{"formula": "orthorhombic HfTa2Co2CuInSn2", "sg": "Imm2, #44", "xc": "HSE06 hybrid DFT", "bulk modulus calculated with the HSE06 hybrid functional [GPa]": 155, "G_HSE06 [GPa]": 87, "Young's modulus calculated with HSE06 [GPa]": 219}
{"formula": "alpha-LiAlO2", "sg": "R-3m", "xc": "HSE06 hybrid DFT", "bulk modulus calculated with the HSE06 hybrid functional [GPa]": 157, "G_HSE06 [GPa]": 113, "Young's modulus calculated with HSE06 [GPa]": 273}
{"formula": "rhombohedral LaAlO3", "sg": "R-3c", "xc": "HSE06 hybrid DFT", "bulk modulus calculated with the HSE06 hybrid functional [GPa]": 200, "G_HSE06 [GPa]": 107, "Young's modulus calculated with HSE06 [GPa]": 272, "observed": "bulk modulus = 177 GPa (rhombohedral perovskite, XRD)"}
{"formula": "triclinic CsBaSr2Mg7Al9N16", "sg": "P1, #1", "xc": "HSE06 hybrid DFT", "bulk modulus calculated with the HSE06 hybrid functional [GPa]": 135, "G_HSE06 [GPa]": 88, "Young's modulus calculated with HSE06 [GPa]": 218}
{"formula": "trigonal MgSi4C4O", "sg": "P3m1, #156", "xc": "HSE06 hybrid DFT", "bulk modulus calculated with the HSE06 hybrid functional [GPa]": 212, "G_HSE06 [GPa]": 176, "Young's modulus calculated with HSE06 [GPa]": 413}
{"formula": "K2Dy4Cu4S9", "sg": "C2/m", "xc": "HSE06 hybrid DFT", "bulk modulus calculated with the HSE06 hybrid functional [GPa]": 57, "G_HSE06 [GPa]": 34, "Young's modulus calculated with HSE06 [GPa]": 85}